First-principles data

RuCoNa2O4 (space group C2/m) by PET-OMat-S (machine-learned potential) → volume 11.1 Å³ per atom
MoHf2N3 (space group Immm), at 12 GPa by r2SCAN → volume 10.7 Å³ per atom
Ru2BiAsO6 (space group R3), -0.5% biaxial strain in the (0001) plane by PBEsol → volume 11.5 Å³ per atom
CsCl-type CuTi, started as P4/mmm by PBEsol → volume 14.0 Å³ per atom [lab value: CuTi (P4/mmm): volume 14.08 Å³/atom (diffraction)]